Computed values

| compound | space group | case | measured | method | remark | calculated VBM–CBM gap [eV] |
|---|---|---|---|---|---|---|
| Ca3VN3 | Cmcm | - | - | PBEsol | - | 0.57 |
| Bi2 Sn1 Zn1 | Pmmn, No. 59 | +2% strain applied along the [001] axis | - | HSE06 | - | 0.00 |
| Al2 Se5 | C2/m, No. 12 | under an applied pressure of 4.5 GPa | - | M05-2X | - | 4.04 |
| Al1 O6 Sn2 Ta1 | R3̄, No. 148 | - | - | HSE06 | - | 2.56 |
| La3 O1 P1 S2 | C2/m, No. 12 | - | - | HSE06 | - | 1.63 |
| Al4 As6 B1 In1 | Cm, No. 8 | lattice fixed to that of InAl₄BP₆ | - | MN15 | - | 2.49 |
| As1 Co2 In1 P1 | Fmm2, No. 42 | - | - | LDA | - | 0.00 |
| delta-GaSe | P63mc | -2.4% uniaxial strain along [1-100] | GaSe (P63mc): band gap = 2.3 eV (film, 3 layers, 77 K, scanning tunnelling spectroscopy) | r2SCAN+D3(BJ) | - | 1.43 |
| Ag1 Au1 Lu1 | I4mm, No. 107 | - | - | HSE06 | - | 0.00 |
| Re1 S2 Se2 Sn1 | C2/m, No. 12 | - | - | HSE06 | - | 0.00 |
| N2 Te1 U2 | P3̄m1, No. 164 | - | - | AM05 | - | 0.00 |
| BePb3S4 | I-42m | on the lattice of BeHg3S4 | - | WC | - | 0.00 |
| Ti2W2Cu3 | P3m1 | on the lattice of Ta2Ti2Cu3 | - | r2SCAN+SOC | - | 0.00 |
| Zr3Pd5 | P4/mmm | +2.25% uniaxial strain along [110] | - | TPSS | - | 0.00 |
| Ba1 La1 Mn1 O4 | I4mm, No. 107 | - | - | PBEsol | - | 0.00 |
| Ba1 Ca1 Si4 | P6/mmm, No. 191 | - | - | HSE06 | - | 0.00 |
| Ga1 La2 Ni1 O6 | C2/m, No. 12 | AFM, alternating (110) planes | - | r2SCAN | - | 0.60 |
| Ag2 Se1 Sr1 Te1 | P3m1, No. 156 | -3% (101̄0) biaxial strain | - | r2SCAN+SOC | - | 0.66 |
| C18H4F4N4S4 | P-1 | at 2 GPa | - | LDA | - | 0.98 |
| Rb2CoF4 | I4/mmm | no spin | - | rMS-RPBEl | - | 0.00 |
| Fe1 K1 O6 Ta2 | Fm3̄m, No. 225 | - | - | PBEsol | not the ground state | 0.00 |
| CaFeOTe | P21/m | +2% biaxial strain in the (001) plane | - | HSE06 | - | 2.57 |
| TlGaCl6 | C2 | - | - | DD-r2SCANH | - | 4.83 |
| F1 N1 S1 | P4̄2₁c, No. 114 | under an applied pressure of 2 GPa | - | r2SCANh | - | 4.48 |